Computed values

[MACE-MPA-0 (machine-learned potential)] hawleyite (cadmium(II) sulfide), +1% biaxial strain in the (111) plane: volume = 26.6 Å³ per atom; vs experimental value: unstrained CdS (F-43m): volume 24.81 Å³/atom (diffraction)
[PBEsol] TaWMo (P3m1): volume = 16.1 Å³ per atom
[PBEsol] ordered Mg0.5Zn0.5O (R3m), +2.25% uniaxial strain along [11-20]: lattice constant a = 3.219 Å, lattice constant c = 15.63 Å, density = 4.251 g/cm³, mean distance to the nearest neighbour = 1.970 Å, shortest distance from Zn to its first shell of neighbours = 1.970 Å, longest distance from Zn to its first shell of neighbours = 1.989 Å
[GFN1-xTB (tight binding)] SnSi3 (Fmm2): volume = 25.4 Å³ per atom
[PBE] rock-salt caesium chloride: volume = 45.4 Å³ per atom; vs experimental value: volume 43.24 Å³/atom (diffraction)
[rSCAN] sphalerite zinc(II) selenide, +1% uniaxial strain along [001]: hole mass (harmonic mean over directions) = 0.277 m_e, energy relative to the unstrained cell = 0.367 meV/atom, uniaxial stress, positive in tension = 0.537 GPa; vs experimental value: unstrained ZnSe (zincblende, F-43m): hole mass 0.6 m_e (300 K)
[WC] NaCl-type barium monotelluride, +2% biaxial strain in the (110) plane, other dimensions held (remark: doubtful): electron effective mass = 0.37 electron masses
[PET-OMAD-S (machine-learned potential)] face-centered cubic technetium: longitudinal speed of sound in a polycrystal = 5.867 km/s, transverse speed of sound in a polycrystal = 2.919 km/s, elastic Debye temperature = 403.9 K; vs experimental value: Tc (A3, P63/mmc): Debye temperature 411 K; Tc (hcp, P63/mmc): longitudinal speed of sound 6220 m/s (polycrystal, 298 K), transverse speed of sound 3270 m/s (polycrystal, 298 K)